[SCAN] InGaSc2N4 in P3m1, Si substituting for Ga, 1 in 4: theoretical largest gap near E_F = 1.723 eV, theoretical HOMO-LUMO gap = 0.000 eV
[MS2] B20 ruthenium monosilicide: theoretical largest gap near E_F = 0.348 eV, theoretical HOMO-LUMO gap = 0.348 eV; vs measured: band gap = 0.31 eV (activated resistivity)
[DFT-LDA] tin(II) fluoride in P4₁2₁2, Li atom occupying a Sn lattice site (Li(Sn)), sublattice concentration 1/8: theoretical largest gap near E_F = 3.176 eV, theoretical HOMO-LUMO gap = 0.000 eV
[PBE+D3(BJ)] ordered Cd₀.₇₅Zn₀.₂₅S in P4̄3m: theoretical largest gap near E_F = 1.330 eV, theoretical HOMO-LUMO gap = 1.330 eV
[LAK] BiCrO3 in R32, neutral Bi vacancy, 30-atom cell: theoretical largest gap near E_F = 1.025 eV, theoretical HOMO-LUMO gap = 0.000 eV; vs measured: undoped BiCrO3 (C2/c): band gap = 2.7 eV (approximate value)
[r2SCAN meta-GGA] ordered Ge₀.₂₅Si₀.₇₅ in R3m, neutral Si-on-Ge antisite (Si(Ge)), supercell size: 28 atoms: theoretical largest gap near E_F = 0.851 eV, theoretical HOMO-LUMO gap = 0.851 eV
[r²SCAN+rVV10] barium peroxide in Pnma, neutral O-site vacancy (V(O)) (site 2 of 2), supercell size: 24 atoms: theoretical largest gap near E_F = 3.857 eV, theoretical HOMO-LUMO gap = 3.857 eV
[WC] LiMgAs in F4̄3m, neutral Li-on-Mg antisite (Li(Mg)), supercell size: 48 atoms: theoretical largest gap near E_F = 1.279 eV, theoretical HOMO-LUMO gap = 0.000 eV
[GFN1-xTB (tight binding)] α-PbO2-type titania, Pd atom occupying a Ti lattice site (Pd(Ti)), sublattice concentration 1/8: theoretical largest gap near E_F = 1.459 eV, theoretical HOMO-LUMO gap = 1.459 eV; vs measured: TiO2 (Pbcn): band gap = 3.18 eV (powder, nanostructure, valence-loss EELS and UV-VIS diffuse reflectance)
[PBE+D4] MgCdZn2O4 in Pm, Al substituting for Zn (site 2 of 2), 1 in 8: theoretical largest gap near E_F = 0.926 eV, theoretical HOMO-LUMO gap = 0.000 eV
[PBE+D3(BJ)] ordered Sn₀.₅Ge₁.₅SiN₄ in Pm, neutral Sn-on-Si antisite (Sn(Si)) (site 2 of 2), supercell size: 28 atoms: theoretical largest gap near E_F = 2.037 eV, theoretical HOMO-LUMO gap = 2.037 eV
[DFT (PBE)] PbSiC₂ in R3m, In atom occupying a Pb lattice site (In(Pb)), -1% biaxial strain in the (0001) plane (indexed on the ordered cell), 1 in 7: theoretical largest gap near E_F = 0.555 eV, theoretical HOMO-LUMO gap = 0.000 eV
[DFT (PBE)] Zn2HfSnO6 in R3, neutral O vacancy (3-fold site), 40-atom cell: theoretical largest gap near E_F = 2.166 eV, theoretical HOMO-LUMO gap = 2.166 eV
[r²SCAN+rVV10] ordered Hf₀.₅Zr₀.₅O₂ in P2₁/m, neutral Zr-on-Hf antisite (Zr(Hf)), supercell size: 24 atoms: theoretical largest gap near E_F = 4.760 eV, theoretical HOMO-LUMO gap = 4.760 eV
[MS2] willemite-II silicon nitride, Ga atom occupying a Si lattice site (Ga(Si)), sublattice concentration 1/12: theoretical largest gap near E_F = 4.209 eV, theoretical HOMO-LUMO gap = 0.000 eV; vs measured: undoped Si3N4 (amorphous): band gap = 5.0 eV (approximate value)
[HSE06 hybrid DFT] MgCdZnO3 in Cm, Ag substituting for Cd (site 1 of 2), 25% Ag (remark: doubtful): theoretical largest gap near E_F = 1.072 eV
[PBE+U] lead titanium oxide in Cmm2, F atom occupying an O lattice site (F(O)) (2-fold site), +1% biaxial strain in the (110) plane, 1/18 doping: theoretical largest gap near E_F = 2.416 eV, theoretical HOMO-LUMO gap = 0.000 eV
[PBE0] PbSi₃C₄ in P3m1: theoretical largest gap near E_F = 2.006 eV, theoretical HOMO-LUMO gap = 2.006 eV
[HSE06@PBE] thortveitite-type YDS, Bi atom occupying a Si lattice site (Bi(Si)), sublattice concentration 1/6: theoretical largest gap near E_F = 3.138 eV, theoretical HOMO-LUMO gap = 1.703 eV, net μ_spin per cell = 1 Bohr magnetons, maximum local spin moment = 0.214 Bohr magnetons
[HSE06 hybrid DFT] ordered HfS₁.₅Se₀.₅ in P3m1, neutral S self-interstitial (Sᵢ), supercell size: 24 atoms: theoretical largest gap near E_F = 1.436 eV, theoretical HOMO-LUMO gap = 1.436 eV
[vdW-DF-cx] Sc3In2AlN6 in P3m1, neutral N vacancy (site 4 of 6), 36-atom cell (remark: doubtful: the moment doesn't fit the electron count, so bands are partly filled on this k-mesh): theoretical largest gap near E_F = 0.694 eV, theoretical HOMO-LUMO gap = 0.000 eV
[PBEsol+D3(BJ)] ordered InGa₀.₅Al₀.₅O₃ in P6̄m2, neutral Ga-on-In antisite (Ga(In)), supercell size: 30 atoms: theoretical largest gap near E_F = 1.686 eV, theoretical HOMO-LUMO gap = 1.686 eV
[HSE06@PBE] indium(III) fluoride in R3̄c, Ga atom occupying an In lattice site (Ga(In)), sublattice concentration 1/8: theoretical largest gap near E_F = 6.013 eV, theoretical HOMO-LUMO gap = 6.013 eV; vs measured: undoped InF3 (R-3c): band gap = 8.2 eV
[HSE03] GeSi₂ in Cm, neutral Ge-on-Si antisite (Ge(Si)) (site 3 of 5), supercell size: 36 atoms: theoretical largest gap near E_F = 0.967 eV, theoretical HOMO-LUMO gap = 0.967 eV